{"formula": "Cs2PbSnGeTe4", "sg": "Cm", "xc": "r²SCAN", "E_f [eV atom⁻¹]": -0.7}
{"formula": "Ru-Pt-Ga compound Ru2PtGa3", "sg": "P4/mmm", "case": "cobalt at the ruthenium position (Co(Ru)), 1 in every 8 substituted", "xc": "GGA-PBEsol", "electronic DOS in a window of about ±0.4 eV centered on the Fermi energy [states/eV per atom]": 0.433}
{"formula": "B2 CoGa", "sg": "Pm-3m", "xc": "HSE", "electronic DOS in a window of about ±0.4 eV centered on the Fermi energy [states/eV per atom]": 0.348}
{"formula": "ordered Mg0.25Zn0.75Se0.75Te0.25", "sg": "R3m", "xc": "HSE", "volume [Å3/atom]": 25}
{"formula": "In6NP4As", "sg": "R3", "case": "sulfur at the phosphorus position (S(P)) (site 2 of 2), 1 in every 8 substituted", "xc": "HSE", "calculated gap between the highest occupied and lowest unoccupied levels [eV]": 0.000}
{"formula": "Sc-Pt-Ni-Ga compound ScPtNiGa", "sg": "P63mc", "case": "(10-10) slab, 10.8 Å thick film", "xc": "r2SCAN+rVV10", "work function [eV]": 3.9}
{"formula": "tin germanide SnGe5", "sg": "P63mc", "case": "bismuth at the germanium position (Bi(Ge)) (site 4 of 5), 1 in every 40 substituted", "xc": "MACE-MPA-0 (machine-learned potential)", "substitutional energy [eV]": 0.6}
{"formula": "silver bismuth aluminum sulfide Ag2BiAlS4", "sg": "Pmn21", "xc": "MACE-MPA-0 (machine-learned potential)", "G_VRH [GPa]": 6.97, "Hill Young's modulus E_H [GPa]": 19.54, "Poisson's ratio (Hill)": 0.402}
{"formula": "Pd-Ag-Zn-In compound PdAgZnIn", "sg": "F-43m", "case": "(110) slab, 9.0 Å thick film", "xc": "WC", "electronic DOS in a window of about ±0.2 eV centered on the Fermi energy [states/eV per atom]": 0.348}
{"formula": "Ti5Si3", "sg": "P63/mcm", "case": "Pt substituting for Ti (15-fold site), 1 in 20", "xc": "r²SCAN", "electronic DOS in a window of about ±0.4 eV centered on the Fermi energy [states/eV per atom]": 0.679}
{"formula": "scheelite-type CsTcO4(001) surface", "case": "3.5 Å thick film", "xc": "r²SCAN", "surface energy per unit area [J m⁻²]": 0.2}
{"formula": "niobium chromium silicide Nb2Cr3Si", "sg": "P63/mmc", "case": "arsenic at the silicon position (As(Si)), 1 in every 6 substituted", "xc": "r2SCAN+rVV10", "electronic DOS in a window of about ±0.4 eV centered on the Fermi energy [states/eV per atom]": 0.518}
{"formula": "beta-CsBiS2(001) surface", "sg": "P21/c", "case": "3.6 Å thick film", "lab value": "bulk CsBiS2 (β, CsSbS2 type, P21/c): band gap 1.43 eV", "xc": "HSE", "calculated E_g [eV]": 2.9}
{"formula": "Ag-Cu-Al compound Ag3Cu2Al5", "sg": "Cm", "case": "silicon at the aluminum position (Si(Al)) (next to 1 Ag, 6 Al and 5 Cu), 1 in every 15 substituted", "xc": "GGA-PBEsol", "electronic DOS in a window of about ±0.4 eV centered on the Fermi energy [states/eV per atom]": 0.268}
{"formula": "TaIrSi", "sg": "Pnma", "lab value": "a = 6.381, b = 3.787, c = 7.268 Å (diffraction, on the paper's own axes)", "xc": "r²SCAN", "lattice parameter along the a axis [Å]": 6.397, "lattice parameter b [Å]": 3.780, "unit-cell edge length c [Å]": 7.279}
{"formula": "Ba-Ir-Ga-Sn compound BaIr2GaSn", "sg": "P4/nmm", "case": "neutral antisite iridium on the tin sublattice (Ir(Sn)), 30-atom supercell", "xc": "HSE", "electronic DOS in a window of about ±0.4 eV centered on the Fermi energy [states/eV per atom]": 0.386}